DFT results

When theta-Fe4Al13 is calculated with B3LYP, the length of lattice vector a is 15.405 Å, the unit-cell edge length b is 8.168 Å, the unit-cell parameter c is 12.495 Å and the β angle is 108.08 degrees. In the lab, it shows a = 15.495, b = 8.084, c = 12.491 Å (monoclinic, powder XRD, on the paper's own axes).
When ε-iron monosilicide (P213) is calculated with optB86b-vdW, the length of lattice vector a is 4.433 Å. In experiments on it, a = 4.49 Å (B20, powder, mechanically alloyed, formed alongside B2 Fe(Al,Si)).
We ran rVV10 on orthorhombic La3LuSe6 (Pnnm) and found that its length of lattice vector a is 14.860 Å, its unit-cell edge length b is 17.913 Å and its unit-cell parameter c is 4.216 Å. As measured, it has a = 14.62, b = 17.574, c = 4.154 Å (193 K, diffraction, on the paper's own axes).
When cubic GaMo4S8 (F-43m) is calculated with MS2, the length of lattice vector a is 9.769 Å. Measurements on GaMo4S8 (F-43m) find a = 9.74 Å (diffraction).
When monoclinic Ba2GaSe4 (P21/c) is calculated with LDA, the length of lattice vector a is 12.976 Å, the unit-cell edge length b is 6.326 Å, the unit-cell parameter c is 20.104 Å and the β angle is 104.37 degrees. Experiment gives it a = 13.239, b = 6.431, c = 20.643 Å (single crystal, single-crystal X-ray diffraction, on the paper's own axes).
When La4Cu6MnS10 (P-1) is calculated with PBEsol, the length of lattice vector a is 6.480 Å, the unit-cell edge length b is 7.221 Å, the α is 83.30 degrees, the β angle is 74.20 degrees and the interaxial angle gamma is 89.80 degrees.
When orthorhombic LaNi12B6 (Cmc21) is calculated with revPBE+D3, the length of lattice vector a is 9.483 Å, the unit-cell edge length b is 7.309 Å and the unit-cell parameter c is 10.913 Å. When it is measured, a = 9.598, b = 7.414, c = 11.075 Å (diffraction, on the paper's own axes).
We ran rVV10 on tetragonal Ba2Cu3O4Cl2 (I4/mmm) and found that its length of lattice vector a is 5.583 Å and its unit-cell parameter c is 13.862 Å. In experiments on it, a = 5.517, c = 13.808 Å (diffraction).
We ran HSE06 on NdIr2 (Fd-3m) and found that its length of lattice vector a is 7.619 Å. Experimentally, it has a = 7.605 Å (C15 Cu2Mg type).
We ran PBE+D3 on LiAlSi2O6 (C2/c) and found that its length of lattice vector a is 9.544 Å, its unit-cell edge length b is 8.394 Å, its unit-cell parameter c is 5.237 Å and its β angle is 110.49 degrees. Experimentally, it has a = 9.466, b = 8.394, c = 5.22 Å (295 K, synchrotron powder XRD, on the paper's own axes).
We ran r²SCAN+D3 on CaTa4O11 (P6322) and found that its length of lattice vector a is 6.207 Å and its unit-cell parameter c is 12.264 Å. Experimentally, it has a = 6.23, c = 12.22 Å (calciotantite).
We ran HSE06 on Li(H2SeO3)(HSeO3) (Pc) and found that its length of lattice vector a is 5.488 Å, its unit-cell edge length b is 8.461 Å, its unit-cell parameter c is 7.121 Å and its β angle is 123.08 degrees.